First-principles data

Compound & Space group & Case & Method & Remark & Result & observed \\
\hline
TaNbAsP & Cm & -1.5% equibiaxial strain in (010) & DFT-PBE & - & DOS within ~0.2 eV of E$_{F}$ 0.155 states/eV per atom; E(ε) − E(0) 6.453 meV per atom; average in-plane normal stress (+ tensile, − compressive) -4.059 GPa & - \\
PdNi3Si4 & Pm & - & DFT-r2SCAN & - & mean distance between the palladium site and the 10 closest atoms 2.574 Å & - \\
ordered GeSe$_{0.75}$Te$_{0.25}$ & Pm & ε$_{biax}$ = -3% in the (001) plane, all other strains zero & r2SCAN+rVV10 & doubtful: two programs disagree under rev-vdW-DF2 & maximum first-shell Ge–neighbour separation r$_{max}$ 2.783 Å & - \\
lithium nitrate & R$\bar{3}$c & +0.5% uniaxial strain parallel to [11$\bar{2}$0] & DFT-PBEsol & without LO-TO splitting & top zone-centre optical mode 1410 cm^-1 & unstrained LiNO3 (R-3c): highest zone-centre phonon = 1385 cm⁻¹ (single crystal, polarized Raman spectroscopy) \\
SiPBr & Ima2 & - & PET-MAD-S 1.6+D3(BJ) (machine-learned potential) & doubtful: it relaxed to a cell whose proportions differ from the given one's by over 8% & atomic volume 27.6 A^3/atom & - \\
ordered WSe$_{0.5}$Te$_{1.5}$ & P3m1 & +1.2% equibiaxial strain in (0001) & rVV10 & - & cell parameter a 3.576 Å; c-axis length 13.90 Å; mass per unit volume 8.945 g cm⁻³; average nearest-neighbor distance ⟨d$_{NN}$⟩ 2.716 Å; shortest Se–neighbor distance in the first coordination shell 2.615 Å; maximum first-shell Se–neighbour separation r$_{max}$ 2.615 Å & - \\
Nb$_{2}$RuIrO$_{8}$ (niobium ruthenium iridium oxide) & Cmmm & - & SevenNet-0 (machine-learned potential) & - & modulus of rigidity (Hill average) 58.95 GPa; E$_{VRH}$ 161.7 GPa; Voigt-Reuss-Hill Poisson ratio ν$_{VRH}$ 0.371; longitudinal wave velocity of the polycrystalline aggregate 6.314 km/s; polycrystalline shear wave velocity 2.855 km/s; elastic-constant Debye temperature T$_{D}$ 423.2 K & - \\
Au$_{5}$Ag$_{6}$Sb$_{3}$ (gold silver antimonide) & P3m1 & - & DFT (LDA) & doubtful & DOS within ~0.4 eV of E$_{F}$ 0.336 states/eV per atom & - \\
Mg-Al compound MgAl$_{3}$ & Cmmm & - & PET-OMat-S (machine-learned potential) & - & K$_{0}$ 58 GPa & - \\
GaB$_{5}$N$_{3}$P$_{3}$ & P3m1 & at 1.5 GPa & r2SCAN+D3(BJ) & - & relative volume variation -1.276 % & - \\
ZnSiN2 & R3m & +3% biaxial strain in the (10-10) plane & r2SCAN+rVV10 & - & atomic volume 10.8 A^3/atom & - \\
Ba-Mg-Bi compound BaMg$_{2}$Bi$_{2}$ & P$\bar{3}$m1 & +2.4% uniaxial strain parallel to [0001] & GW (G₀W₀@LDA) & - & calculated band gap E$_{g}$ 1.09 eV & - \\
BiInSeTe$_{2}$ & - & freestanding sheet & PW91 & - & calculated smallest valence-to-conduction band gap at the same k-point 0.929 eV & - \\
carbon & - & freestanding sheet, uniaxial strain of +1% in the sheet plane, transverse to the shortest primitive vector, no Poisson relaxation & DFT (LDA) & doubtful: the k-mesh, or the interpolation on it, may be too coarse; without LO-TO splitting & top zone-centre optical mode 1588 cm^-1 & - \\
Mn-Fe-Co compound MnFeCo$_{6}$ & P4/mmm & - & DFT-PBE & - & ΔH$_{f}$ 0.05 eV per atom & - \\
HgMg$_{3}$S$_{3}$Se & P3m1 & - & DFT (LDA) & - & calculated smallest valence-to-conduction band gap at the same k-point 1.056 eV & - \\
Li$_{2}$GaInO$_{4}$ (lithium gallium indium oxide) & C2/m & - & PET-OMat-S (machine-learned potential) & - & min. optical phonon freq. at Γ (imag. as negative) 143.4 cm^-1 & - \\
La$_{2}$Co$_{17}$C$_{3}$ (lanthanum cobalt carbide) & R$\bar{3}$m & - & DFT-PBE & - & net spin moment 0.93 Bohr magnetons per atom & - \\
K$_{3}$Cl$_{2}$Br & I4/mmm & +3% uniaxial strain parallel to [110] & PET-OMAD-S (machine-learned potential) & without LO-TO splitting & top zone-centre optical mode 145 cm^-1 & - \\
Sr-Cu-Pt compound SrCuPt & Imma & - & SevenNet-0 (machine-learned potential) & - & modulus of rigidity (Hill average) 29.93 GPa; E$_{VRH}$ 81.22 GPa & - \\
MgZnSe2 & R3m & - & DFT-PBEsol & - & conduction-band effective mass 0.13 m_e & - \\
Ru$_{2}$Ge$_{3}$ (ruthenium germanide) & P$\bar{4}$c2 & - & DFT-PBEsol & - & mass per unit volume 9.278 g cm⁻³; average nearest-neighbor distance ⟨d$_{NN}$⟩ 2.400 Å; cell parameter a 5.709 Å; c-axis length 9.224 Å; mean first-shell distance at the Ge site 2.462 Å & a = 5.709 Å (tetragonal Ru2Si3 type, x-ray diffraction); Ru2Ge3 (orthorhombic, Pbcn): density = 9.23 g/cm³ \\
Mg$_{3}$Sn$_{2}$O$_{5}$ (magnesium tin oxide) & I4/mmm & - & TPSS & doubtful: it includes the strain energy of another functional's geometry & ΔH$_{f}$ -1.93 eV per atom & - \\
KAlHf$_{2}$O$_{6}$ (potassium aluminum hafnium oxide) & Amm2 & - & r2SCAN0 & - & calculated smallest valence-to-conduction band gap at the same k-point 5.885 eV & - \\
Sc$_{5}$GaN$_{6}$ (scandium gallium nitride) & P3m1 & with the lattice vectors of In$_{5}$GaN$_{6}$ & rSCAN & - & calculated smallest valence-to-conduction band gap at the same k-point 2.592 eV & - \\
Fe2Co3Ni3 & P-4m2 & - & DFT-PBEsol & - & ΔH$_{f}$ -0.04 eV per atom & - \\
HfO2 & C2/m & +1.6% biaxial strain in the (100) plane, other dimensions held & vdW-DF2 & - & E(ε) − E(0) 8.512 meV per atom; average in-plane normal stress (+ tensile, − compressive) 5.358 GPa & - \\
Mn-Os-Pt-Ga compound MnOsPtGa & R3m & +1.5% uniaxial strain parallel to [0001] & DFT-PBE & - & mean ε$_{trans}$ -0.389 % & - \\
WC$_{2}$ (tungsten carbide) & P6$_{2}$22 & - & LAK & doubtful: it includes the strain energy of another functional's geometry & ΔH$_{f}$ 1.39 eV per atom & - \\
Mn-Pd compound MnPd & R$\bar{3}$m & - & DFT (LDA) & not the ground state & net spin moment 2.07 Bohr magnetons per atom & - \\
Ba$_{2}$LaNa$_{3}$O$_{6}$ (barium lanthanum sodium oxide) & P4/mmm & - & DFT-PBEsol & - & ΔH$_{f}$ -1.85 eV per atom & - \\
Mo$_{2}$CoNiSi$_{2}$ (molybdenum cobalt nickel silicide) & R$\bar{3}$m & - & optB88-vdW & doubtful: it includes the strain energy of another functional's geometry & ΔH$_{f}$ 0.13 eV per atom & - \\